r²SCAN+D3(BJ) run on chalcopyrite CuGaTe2 finished: calculated bandgap energy = 0.8 eV [measured: band gap = 1.24 eV (chalcopyrite, direct)]
HSE06 hybrid DFT run on BaCF (C2/m), (001) in-plane biaxial strain of +2.4%, no out-of-plane cell relaxation finished: calculated minimum direct band gap = 4.789 eV
r2SCAN meta-GGA run on Ga3AlBP5 (R3m), -2.25% [11-20] uniaxial strain, lateral dimensions fixed (remark: without LO-TO splitting) finished: top zone-centre optical mode = 715 cm^-1
MACE-MPA-0 (machine-learned potential) run on LiAuH2 (R-3m), -1% [11-20] uniaxial strain (remark: without LO-TO splitting) finished: top zone-centre optical mode = 1977 cm^-1
HSE06 hybrid DFT run on chalcopyrite MgSiAs2 finished: calculated bandgap energy = 1.8 eV [measured: band gap = 1.83 eV]
DFT-LDA run on LaRuZn (P-6m2) finished: E_f = -0.1 eV atom⁻¹
r2SCAN meta-GGA run on AlN (P42/mnm) finished: a-axis length = 5.282 Å, lattice parameter c = 3.098 Å, ρ = 3.150 g/cm^3, mean nearest-neighbour (NN) spacing = 1.862 Å, distance from nitrogen to the closest atom in its first coordination shell = 1.862 Å, maximum distance from N to its first-shell neighbors = 1.911 Å [measured: AlN (2H, P63mc): density = 3.26 g/cm³]
WC run on MgInGaO4 (R3m), (0001) in-plane biaxial strain of -3%, no out-of-plane cell relaxation finished: calculated minimum direct band gap = 2.555 eV
SG4 run on La5YSc2O12 (P1) finished: Y3ScO6–La3ScO6 mixing energy (R-3 endmembers as reference) = 6.517 meV atom⁻¹
N12 run on ScBiSe (P4/nmm) finished: electronic DOS in a window of about ±0.4 eV centered on the Fermi energy = 0.478 states/eV per atom
rVV10 run on Mo3S2Te4 (P3m1) finished: ρ = 6.736 g/cm^3, mean nearest-neighbour (NN) spacing = 2.635 Å, a-axis length = 3.466 Å, lattice parameter c = 20.43 Å, average Mo-site bond length (first coordination sphere) = 2.607 Å
r2SCAN meta-GGA run on fluorite CdF2, -1.5% [111] uniaxial strain (remark: doubtful: two programs disagree under PBEsol) finished: directionally averaged lattice thermal conductivity κ_L at room temperature = 5.210 W/(m K), lattice thermal conductivity perpendicular to the c axis at room temperature = 5.051 W/(m K), phonon thermal conductivity along the c-axis at room temperature = 5.526 W/(m K), direction-averaged lattice contribution to the thermal conductivity at room temperature with every element isotopically pure = 5.229 W/(m K) [measured: unstrained CdF2 (Fm-3m): thermal conductivity = 4.3 W/(m K) (300 K), thermal conductivity = 4.4 W/(m K) (300 K, steady-state longitudinal heat flow)]